DFT results

According to r2SCAN, monoclinic Mo3Cu4Al4 (Cm) has a density of states within about 0.4 eV of the Fermi level of 0.477 states/eV per atom.

At the r2SCAN level, a tetragonal NbVB(100) slab (I4/mmm) (9.9 Å thick film) shows a work function of 3.97 eV.

According to PET-OMAD-S (machine-learned potential), a neutral Al vacancy in MgInAl (I4mm) (27-atom cell, from the pure elements) has a formation energy of 0.07 eV.

At the r2SCAN+D4 level, tetragonal Na4InBr5 (I4/m) shows a formation energy of -1.69 eV/atom.

At the PBEsol level, an As-on-Sn substitution in cubic SnTe (site fraction 1/16) shows a lattice constant a of 6.262 Å, a mean distance from the doped site to its 6 nearest neighbours of 3.023 Å and a change in volume per atom of -1.325 %.

At the HISS level, V substituting for Ti in TiNi7 (Fm-3m) (1 in 4) shows a largest spin moment on one atom of 2.084 μB.

According to r2SCAN, an orthorhombic Au5Cu(100) slab (Cmmm) (9.8 Å thick film) has a mean distance to the nearest neighbour of 2.759 Å, a distance between the film's outermost nuclei of 8.041 Å and a shortest distance between two atoms of 2.654 Å.

At the PBEsol level, a neutral vanadium monovacancy in tetragonal VFePt2 (P4/mmm) (relative to the pure elements, supercell of 32 atoms) (remark: doubtful) shows a formation energy of 1.80 eV.

At the r2SCAN level, orthorhombic BaYAgTe3 (Cmcm) shows a lattice constant a of 4.531 Å, a lattice constant b of 15.12 Å and a lattice constant c of 11.50 Å. In the lab, it shows a = 4.477, b = 14.856, c = 11.336 Å (diffraction, on the paper's own axes).

At the MACE-MPA-0 (machine-learned potential) level, orthorhombic YPt2Ge (Pnma) shows a formation energy of -1.03 eV/atom.

According to PET-OMat-S (machine-learned potential), tetragonal Ba2TaS2Se2 (I4/mmm) has a volume of 27.7 Å³/atom.

At the HSE06 level, an O-on-Se substitution (site 3 of 3) in orthorhombic MgCu2SiSe4 (Pmn2_1) (site fraction 1/16) (remark: doubtful: it includes the strain energy of another functional's geometry) shows a substitution energy of -1.81 eV.

At the HSE06 level, hexagonal KLaCdF6 (P-6) shows a lattice constant a of 6.277 Å, a lattice constant c of 3.776 Å, a density of 5.213 g/cm³, a mean distance to the nearest neighbour of 2.394 Å and a mean distance from K to its 3 nearest neighbours of 2.503 Å.

According to LDA, a neutral B monovacancy (site 1 of 2) in orthorhombic CaCr2B6 (Immm) (27-atom supercell) has a density of states within about 0.4 eV of the Fermi level of 0.414 states/eV per atom.

According to MGGAC, an orthorhombic V5Si(010) slab (Cmmm) (12.2 Å thick film) has a work function of 5.19 eV.

According to HSE06, a neutral Si vacancy (4-fold site) in Ca2Pt4GaSi3 (P-4m2) (40-atom cell, from the pure elements) (remark: doubtful: it includes the strain energy of another functional's geometry) has a formation energy of 1.40 eV.

According to PBEsol, rock-salt MgTe has a median energy of the optical transitions of 4.205 eV.

According to LDA, trigonal MgCd5STe5 (P3m1) has a calculated widest gap near the Fermi level of 0.558 eV and a calculated gap between filled and empty levels of 0.558 eV.

At the r2SCAN level, a neutral Sn-on-Zn antisite in BaSnZnSb2 (Cc) (30-atom cell) shows a density of states within about 0.4 eV of the Fermi level of 0.211 states/eV per atom.

According to r2SCAN+rVV10, a rhombohedral SrGeF6(11-20) slab (R-3m) (10.7 Å thick film) has an ionization potential of 9.85 eV.

At the HSE06 level, a neutral Rh antisite on the Mo site (site 1 of 2) in orthorhombic Mo2IrRh (Pmm2) (32-atom supercell) shows a density of states within about 0.4 eV of the Fermi level of 0.550 states/eV per atom.

According to HSE06, a rhombohedral Ba2IrNiZn6(11-20) slab (R-3m) (13.2 Å thick film) has a work function of 3.14 eV.

According to r2SCAN, a tetragonal V8Al(110) slab (I4/mmm) (6.3 Å thick film) has a work function of 4.76 eV.

At the B1WC level, monoclinic Ba2GeSe4 (P2_1/m) shows a calculated widest gap near the Fermi level of 2.459 eV and a calculated gap between filled and empty levels of 2.459 eV.

According to HSE06, the (001) surface of NiNbO4 (C2/m) (12.2 Å film) has a density of states within about 0.2 eV of the Fermi level of 0.046 states/eV per atom, a spin polarisation near the Fermi level of 100 % and a largest spin moment on one atom of 1.343 μB.

According to r2SCAN+SOC, a neutral Zr antisite on the Ti site (next to 8 Si, 2 Ti and 2 Zr) in monoclinic ZrTi3V2Si6 (Pm) (24-atom supercell) has a density of states within about 0.4 eV of the Fermi level of 0.586 states/eV per atom.

According to LDA, triclinic RbGaF3 (P-1) has a calculated band gap of 4.76 eV.

At the r2SCAN level, monoclinic YSc3Al4O12 (Pm) shows a bulk modulus of 224 GPa.

According to PBEsol, a neutral V vacancy (site 1 of 4) in V15Rh (Pm-3m) (32-atom cell) has a density of states within about 0.4 eV of the Fermi level of 1.325 states/eV per atom.

At the r2SCAN level, a neutral S antisite on the B site in monoclinic SrYBS4 (P2_1/m) (28-atom supercell) shows a mean outward shift of the defect site's first shell of neighbours of 0.270 Å and a largest shift of a host atom of 0.387 Å.

According to PBEsol, a K-on-Sr substitution in cubic SrCa3O4 (Pm-3m) (site fraction 1/4) has a net spin moment of the cell of 1 μB and a largest spin moment on one atom of 0.129 μB.

At the r2SCAN+SOC level, a Ca-on-Na substitution in tetragonal NaBaAgSnSe4 (I-4) (site fraction 1/4) (remark: doubtful: it includes the strain energy of another functional's geometry) shows a substitution energy of -0.29 eV.